formula, space group, system, method, remark, result, measured
2H-silver indium oxide, -, -3% (0001) biaxial strain, LDA, -, lowest optical phonon at the zone centre (negative if imaginary) 23.81 cm⁻¹, -
Al3AsP2, P3m1, -, HSE06@PBE, -, calculated band gap 2.1 eV, -
GeO6Sc2Zn, I4/m, -, PBEsol, -, volume 10 Å³/atom, -
ordered Hf0.25Zr0.5Ti0.25O2, I-42m, uniaxial [110] strain of +1%, PBEsol, -, volume 11 Å³/atom, -
Al3CoCu, P3m1, +1% (11-20) biaxial strain, CHGNet 0.3.0 (machine-learned potential), -, volume 14 Å³/atom, -
copper zinc germanium selenide, I-4, -, PBEsol, -, lattice constant a 5.572 Å; lattice constant c 11.08 Å; density 5.611 g/cm³; mean distance to the nearest neighbour 2.392 Å; shortest distance from Zn to its first shell of neighbours 2.438 Å; longest distance from Zn to its first shell of neighbours 2.438 Å, "a = 5.608, c = 11.037 Å; Cu2ZnGeSe4 (tetragonal stannite, I-42m): density 5.54 g/cm³ (calculated from X-ray cell)"
MnSe2O6, P21/c, +3% uniaxial strain along [001], PBEsol, -, volume 14 Å³/atom, -
ordered Ba0.5Sr0.5ZrO3, Amm2, "(001)-plane biaxial strain: -1.5%, cell clamped out of plane", LDA, -, mean distance to the nearest neighbour 2.164 Å; shortest distance from Zr to its first shell of neighbours 2.012 Å; longest distance from Zr to its first shell of neighbours 2.079 Å, -
tungsten trisulfide, Pm-3m, "(111)-plane biaxial strain: +2.4%, cell clamped out of plane", GFN1-xTB (tight binding), without LO-TO splitting, highest zone-center phonon 360 cm-1, -
AgI2Tl, I4/mcm, -, SevenNet-0 (machine-learned potential), without LO-TO splitting, highest zone-center phonon 105 cm-1, -
O6PbSnSr2, C2/m, same cell size and shape as Ba2PbSnO6, PBE, -, mean distance to the nearest neighbour 2.237 Å; mean distance from the Sr site to its 12 nearest neighbours 3.046 Å, -
B2 MnNi, Pm-3m, 1.5 GPa, PBE, -, calculated band gap 0.0 eV, "MnNi (L1_0, P4/mmm) at ambient pressure: band gap 0 eV (a metal, no gap)"